- YScAlN₃ (I4mm, no. 107): PBE volume 12.0 Å³/atom
- CuIn₂SnO₆ (P-6m2, no. 187): PBEsol magnetic moment 0.10 μB/atom
- antifluorite magnesium germanide: optB88-vdW volume 22.1 Å³/atom
- SrTi₂ZrO₆ (P4/mmm, no. 123), 12 GPa: r2SCAN density of states within about 0.2 eV of the Fermi level 0.451 states/eV per atom
- WSeTe (P-6m2, no. 187): LDA computed band gap 0.65 eV
- SiSn (Pm-3m): GFN1-xTB (tight binding) volume 17.2 Å³/atom
- Li2TaNbO6 (R-3), -2.4% uniaxial strain along [0001]: PBEsol volume 10.5 Å³/atom
- InB₃N₂As₂ (P3m1, no. 156): SevenNet-0 (machine-learned potential) (remark: doubtful: it includes the strain energy of another functional's geometry) formation energy 0.58 eV/atom
- Hf₃ZrN₂ (Amm2, no. 38): MACE-MPA-0 (machine-learned potential) volume 15.7 Å³/atom
- D022 TaAl3 (I4/mmm), +1% uniaxial strain along [001]: PBE density of states within about 0.2 eV of the Fermi level 0.169 states/eV per atom, mean Fermi velocity 3.486 10⁵ m/s, energy relative to the unstrained cell 1.245 meV/atom, uniaxial stress, positive in tension 2.544 GPa
- Hg₃Cd₄SeTe₆ (Cm, no. 8): PET-MAD-S 1.6 (machine-learned potential) volume 34.4 Å³/atom
- ZrNCl, sheet, +1.5% uniaxial strain in its plane, at right angles to a shortest lattice vector: r2SCAN electron affinity 4.76 eV
- molybdenum diselenide, 2D slab, biaxially strained in plane by +2%: LDA ionization potential 5.67 eV
- Zn₂SnGeO₆ (R3, no. 146), +1.6% (0001) biaxial strain, out-of-plane dimension fixed: MACE-MPA-0 (machine-learned potential) energy relative to the unstrained cell 7.758 meV/atom, mean in-plane stress, positive in tension 6.928 GPa
- Rh3Pt (Imm2): PET-MAD-S 1.6 (machine-learned potential) formation energy 0.00 eV/atom
- TaMnMoP₃ (R3, no. 146), in the unit cell of TaWMoP₃: AM05 magnetic moment 0.31 μB/atom
- GeSi₅ (Imm2, no. 44), +1% uniaxial strain parallel to [001]: PBEsol lowest optical phonon at the zone centre (negative if imaginary) 112.3 cm⁻¹
- HfTiV₂O₈ (Pm, no. 6), under biaxial strain of -2% in the (001) plane: PBEsol lattice constant a 5.742 Å, lattice constant b 3.722 Å, lattice constant c 9.184 Å, density 3.860 g/cm³, mean distance to the nearest neighbour 1.822 Å, shortest distance from Hf to its first shell of neighbours 1.912 Å
- InGa2P3 (I-4m2): PBEsol density 4.416 g/cm³, mean distance to the nearest neighbour 2.394 Å, lattice constant a 3.940 Å, lattice constant c 16.82 Å, mean distance from the P site to its 4 nearest neighbours 2.419 Å
- TaIr3 (Pm-3m), on the lattice of FeIr3: r2SCAN+rVV10 computed band gap 0.00 eV
- PdPt₃Ge₄ (Pm, no. 6): PBE lattice constant a 5.822 Å, lattice constant b 3.712 Å, lattice constant c 6.213 Å, density 12.15 g/cm³, mean distance to the nearest neighbour 2.513 Å, β of the conventional cell 90.08 °
- GaAlO₃ (R3c, no. 161), +1.5% (10-10) biaxial strain, out-of-plane dimension fixed: PBE0@PBE computed band gap 6.09 eV [expt.: GaAlO3 (alloy, R-3c): band gap 6.45 eV (film, XPS energy-loss onset)]
- Al2S3 (R-3c), -3% biaxial strain in the (0001) plane: PET-MAD-S 1.6 (machine-learned potential) volume 16.6 Å³/atom
- Zn₄Sn₂SiGeN₈ (P1, no. 1): SevenNet-0 (machine-learned potential) volume 12.6 Å³/atom
- cubic Laves phase ScNi₂, under biaxial strain of -0.5% in the (001) plane: PET-OMAD-S (machine-learned potential) energy relative to the unstrained cell 0.443 meV/atom, mean in-plane stress, positive in tension -1.090 GPa
- CsCl-type TiZn: r2SCAN volume 15.2 Å³/atom
- HfMoN₂ (P-6m2, no. 187): r2SCAN formation energy -1.10 eV/atom
- GeCO4 (C2): HSE06@PBE computed band gap 5.85 eV
- Mg2Zn2S3Se (P3m1), -0.8% biaxial strain in the (0001) plane: PBEsol energy relative to the unstrained cell 1.101 meV/atom, mean in-plane stress, positive in tension -0.936 GPa
- Ru₆Ge₂Si (P-6, no. 174), in the unit cell of Pd₆Ge₂Si: SCAN magnetic moment 0.38 μB/atom
- Cs₃LuBr₆ (Fm-3m, no. 225): r2SCAN volume 45.6 Å³/atom
- HfTi₅C₃N₃ (Pm, no. 6), [001]–[010] shear strain: +1.5%: PBE computed band gap 0.00 eV